{"compound": "Fe3Ni2", "space_group": "C2/m", "system": "-2.25% uniaxial strain along [001]", "method": "PBE", "density of states within about 0.2 eV of the Fermi level [states/eV per atom]": 1.078, "spin polarisation near the Fermi level [%]": -54.05, "largest spin moment on one atom [μB]": 2.591, "energy relative to the unstrained cell [meV/atom]": 6.312, "uniaxial stress, positive in tension [GPa]": -7.715, "lab value": "unstrained Fe0.6Ni0.4 (alloy, Fm-3m): ordered moment 2.44 μB (polycrystal, for Fe, 298 K, disordered, neutron scattering)"}
{"compound": "ordered In0.5Al0.5Sb", "space_group": "P-4m2, #115", "method": "HSE06", "theoretical band gap [eV]": 1.30}
{"compound": "AlGaNP", "space_group": "R3m, #160", "method": "r2SCAN+D4", "volume [Å³/atom]": 15.0}
{"compound": "nickel(II) oxide (NiO)", "system": "freestanding sheet, -1% biaxial strain in its plane", "method": "MS2", "density of states within about 0.2 eV of the Fermi level [states/eV per atom]": 0.613, "spin polarisation near the Fermi level [%]": -45.02, "largest spin moment on one atom [μB]": 0.961, "energy relative to the unstrained cell [meV/atom]": 5.214, "mean in-plane stress, positive in tension [N/m]": -2.035}
{"compound": "rock salt zinc oxide", "space_group": "Fm-3m, #225", "system": "+4.5% shear strain between [110] and [001]", "method": "PBEsol", "theoretical band gap [eV]": 0.60, "lab value": "unstrained ZnO (wurtzite, P63mc): band gap 3.37 eV"}
{"compound": "KCrAs2S7", "space_group": "C2", "system": "+1.6% biaxial strain in the (001) plane", "method": "PBE", "largest spin moment on one atom [μB]": 2.833}
{"compound": "cubic BTO", "space_group": "Pm-3m, #221", "system": "+3.6% shear strain between [001] and [110]", "method": "PBE", "hole mass (harmonic mean over directions) [m_e]": 1.265, "energy relative to the unstrained cell [meV/atom]": 6.380, "shear stress [GPa]": 4.370}
{"compound": "zirconium tetrachloride (ZrCl4)", "space_group": "P2/c, #13", "system": "+2.4% biaxial strain in the (010) plane, other dimensions held", "method": "PBE+D3(BJ)", "mean distance to the nearest neighbour [Å]": 2.401, "shortest distance from Zr to its first shell of neighbours [Å]": 2.328, "longest distance from Zr to its first shell of neighbours [Å]": 2.678}
{"compound": "DyTh", "space_group": "Pm-3m, #221", "method": "SevenNet-0 (machine-learned potential)", "remark": "not the ground state", "elastic constant C11 [GPa]": 33.53, "elastic constant C12 [GPa]": 49.90, "elastic constant C44 [GPa]": 9.43}
{"compound": "CdHf2", "space_group": "I4/mmm, #139", "method": "PBEsol", "theoretical band gap [eV]": 0.00}
{"compound": "ZnMg2O3", "space_group": "P-3m1, #164", "system": "+1.2% biaxial strain in the (0001) plane", "method": "GW (G0W0 from PBE)", "theoretical band gap [eV]": 5.39}
{"compound": "Sc3CoBC3", "space_group": "Cm", "system": "+1.5% uniaxial strain along [100]", "method": "PBE", "longest distance from Co to its first shell of neighbours [Å]": 2.211, "mean transverse strain [%]": -0.339}
{"compound": "Ca2Mg4AsBi3", "space_group": "Cm, #8", "method": "MACE-MPA-0 (machine-learned potential)", "lowest optical phonon at the zone centre (negative if imaginary) [cm⁻¹]": 41.22}
{"compound": "Al3P2As", "space_group": "Imm2, #44", "method": "PBE", "volume [Å³/atom]": 21.7}
{"compound": "ZrHf2SSe5", "space_group": "P3m1, #156", "system": "+1.5% biaxial strain in the (0001) plane", "method": "HSE06@PBE", "theoretical smallest direct gap [eV]": 1.886}
{"compound": "ordered Ba0.5Sr0.5TiO3", "space_group": "P4/mmm, #123", "method": "PBE", "volume [Å³/atom]": 12.6}
{"compound": "Y3ScAl2N6", "space_group": "Pmmm", "method": "r2SCAN", "density [g/cm³]": 5.010, "mean distance to the nearest neighbour [Å]": 2.282, "lattice constant a [Å]": 3.275, "lattice constant b [Å]": 4.634, "lattice constant c [Å]": 9.821, "mean distance from the Al site to its 6 nearest neighbours [Å]": 2.289}
{"compound": "TaVCo2", "space_group": "P4/mmm", "method": "PET-OMat-S (machine-learned potential)", "energy of formation [eV/atom]": -0.14}
{"compound": "zinc-blende GaSb", "space_group": "F-43m", "system": "+1.5% uniaxial strain along [110]", "method": "LDA", "volume [Å³/atom]": 28.0}
{"compound": "zinc blende cadmium sulphide", "method": "PBE", "Poisson's ratio (Hill average)": 0.355, "longitudinal speed of sound in a polycrystal [km/s]": 4.093, "transverse speed of sound in a polycrystal [km/s]": 1.943, "elastic Debye temperature [K]": 219.4, "lab value": "CdS (P63mc): Poisson's ratio 0.364 (isotropic average of measured elastic constants), longitudinal speed of sound 4.47 km/s; CdS (hexagonal, P63mc): Debye temperature 215 K; CdS (wurtzite, P63mc): transverse speed of sound 1.84 km/s"}
{"compound": "CoNi2Ge6", "space_group": "I4/mmm", "method": "PET-OMat-S (machine-learned potential)", "remark": "without LO-TO splitting", "top optical phonon [cm-1]": 243}
{"compound": "PdTi2ZrSi4", "space_group": "Pmmm, #47", "method": "PBEsol", "energy of formation [eV/atom]": -0.55}
{"compound": "ordered W0.5Mo0.5S2", "system": "freestanding sheet", "method": "PBEsol", "hole mass (harmonic mean over directions) [m_e]": 0.487}
{"compound": "ordered MoS0.25Se1.5Te0.25", "space_group": "Pm, #6", "system": "+1.5% uniaxial strain along [010]", "method": "GFN1-xTB (tight binding)", "remark": "doubtful: it relaxed to a cell whose proportions differ from the given one's by over 8%", "energy relative to the unstrained cell [meV/atom]": 1.632, "uniaxial stress, positive in tension [GPa]": 1.717}